Calculated properties

- C18H10S4 (space group P-1), at a pressure of 6 GPa: r²SCAN+D3(BJ) calculated smallest direct gap 0.754 eV
- Hg6 S5 Se1 (space group C222): Stillinger-Weber (force field) (remark: without LO-TO splitting) top optical phonon 346 cm-1
- In2 Sb1 Te3 (space group P-3m1): SevenNet-0 (machine-learned potential) (remark: doubtful: it includes the strain energy of another functional's geometry) energy of formation -0.25 eV/atom
- CdAs2 (space group I4122), +1% biaxial strain in the (110) plane: PBEsol calculated band gap 0.16 eV; vs observed: unstrained CdAs2 (I4122): band gap 1.0 eV (298 K)
- Al3 Ga3 P4 Sb2 (space group P3m1): Hartree-Fock volume 24.1 Å³/atom
- S1 Se7 Ta3 Ti1 (space group Pm): r²SCAN+D3(BJ) energy of formation -1.01 eV/atom
- V3Pd7 (space group C2/m), spins ferromagnetic: LDA (remark: doubtful: it includes the strain energy of another functional's geometry) energy of formation -0.19 eV/atom
- Ca1 I4 Sn1 (space group C2/m): LDA hole mass (harmonic mean over directions) 0.504 m_e
- Bi1 O3 Sr1 (space group P21/c), biaxial ε∥ = -1.5%, (010) plane: M06-HF calculated smallest direct gap 7.673 eV, median energy of the optical transitions 13.11 eV
- Ge1 O8 Zr3 (space group I-42m), at a pressure of 3 GPa: GLLB-SC (remark: doubtful) mean electron mass 1.37 m_e
- C28H26Pb2 (space group P-1): rVV10 (remark: without LO-TO splitting) top optical phonon 3149 cm-1
- C20H14N2O8 (space group P-1), at 4 GPa: HSE06+D3(BJ) calculated smallest direct gap 2.587 eV
- tetragonal YNbO4 (space group I41/a), +2% biaxial strain in the (001) plane: PBEsol median energy of the optical transitions 7.769 eV, mean in-plane stress, positive in tension 6.159 GPa
- Au5 Mg1 (space group P-62m): PBEsol volume 17.0 Å³/atom
- Ge3 La4 N2 Sn1 Y4 (space group Amm2): MACE-MPA-0 (machine-learned potential) volume 25.7 Å³/atom
- CuGa2Te4 (space group I-42m), started as I-42m: PBEsol energy of formation -0.20 eV/atom
- Be1 Hg1 Se4 Si1 (space group I-4): PBEsol mean electron mass 0.15 m_e
- In5 N2 P2 Sb1 (space group R3m), at a pressure of 3 GPa: BEEF-vdW volume 23.0 Å³/atom
- S2 Sc2 Te1 (space group I4/mmm): LDA (remark: doubtful: the gap is so narrow that the bands may be inverted) mean electron mass 0.24 m_e
- Pd2 Ta5 (space group I4/mmm): LDA density of states within about 0.2 eV of the Fermi level 0.832 states/eV per atom
- Mo5 Ni2 Pt3 (space group Cm), at a pressure of 10 GPa: r2SCAN density of states within about 0.2 eV of the Fermi level 0.782 states/eV per atom
- Ga1 Nb6 Ti1 (space group Amm2): r2SCAN lattice constant a 3.384 Å, lattice constant b 9.090 Å, lattice constant c 9.120 Å, density 7.991 g/cm³, mean distance to the nearest neighbour 2.820 Å
- B6 V1 W4 (space group Cmmm): r2SCAN energy of formation -0.46 eV/atom
- Co1 Fe2 Rh6 Ti3 (space group C2/m): r2SCAN net moment 0.85 μB/atom
- Br1 I1 K1 Rb1 (space group P4/mmm), biaxial ε∥ = +0.8%, (110) plane: PBEsol lattice constant a 4.907 Å, lattice constant c 7.090 Å, density 3.223 g/cm³, mean distance to the nearest neighbour 3.453 Å, shortest distance from K to its first shell of neighbours 3.453 Å, longest distance from K to its first shell of neighbours 3.545 Å
- Cu4 Hg1 Se6 Sn2 Te2 Zn1 (space group Cm), uniaxial strain ε = -1.5% along [010]: r2SCAN volume 25.1 Å³/atom
- As2 Cs1 Fe2 (space group I4/mmm): PBEsol transverse speed of sound in a polycrystal 2.183 km/s, elastic Debye temperature 262.8 K; vs observed: Debye temperature 275 K (ThCr2Si2-type tetragonal, single crystal, calorimetric, specific heat)
- LaLuO3 (lanthanum lutetium oxide) (space group P3m1): LDA (remark: doubtful: it includes the strain energy of another functional's geometry) energy of formation -3.72 eV/atom
- Cu7 Rh1 (space group P-6m2): r2SCAN volume 13.0 Å³/atom
- In5 Li1 S4 Se4 (space group P-42m), uniaxial strain ε = +2% along [110]: r2SCAN energy relative to the unstrained cell 1.859 meV/atom, uniaxial stress, positive in tension 1.165 GPa
- Fe1 Mn1 Pt1 Ti1 (space group F-43m), biaxial ε∥ = +2.25%, (001) plane: rVV10 orbital moment of the most magnetic element 0.035 μB, energy relative to the unstrained cell 6.801 meV/atom, mean in-plane stress, positive in tension 3.739 GPa
- Pb4GeTe5 (space group R-3m): PET-OMat-S (machine-learned potential) bulk modulus 38 GPa